First-principles data

[PET-OMat-S+D3(BJ) (machine-learned potential)] SrK2H2Br2 [P4/mmm]: volume = 31.2 Å³ per atom
[PET-OMat-S (machine-learned potential)] Ni4InGaSn2 [Pmmm]: formation energy = -0.11 eV per atom
[rigid-ion Morse (force field)] ordered Mg0.5Zn0.5O [P3m1], under biaxial strain of +1% in the (0001) plane: volume = 11.9 Å³ per atom
[GGA-PBEsol] AlYSi2O7 [C2]: volume = 10.9 Å³ per atom
[GGA-PBE] gray antimony (Sb), under biaxial strain of -2% in the (10-10) plane: volume = 31.0 Å³ per atom; vs measured: unstrained Sb (R-3m): volume 29.99 Å³/atom (78 K, diffraction)
[CHGNet 0.3.0+D3(BJ) (machine-learned potential)] Al2O3 [R-3]: volume = 9.0 Å³ per atom; vs measured: Al2O3 (R-3c): volume 8.50 Å³/atom (diffraction)
[LDA] MoC [P63/mmc]: density = 7.747 g/cm³, mean distance to the nearest neighbour = 2.045 Å, lattice constant a = 3.542 Å, lattice constant c = 4.260 Å, shortest distance from Mo to another atom = 2.045 Å; vs measured: MoC (phase not stated): density 8.48 g/cm³ (pycnometry)
[vdW-DF-C09] ordered AlAs0.75Sb0.25 [Amm2]: hole mass (harmonic mean over directions) = 0.228 m_e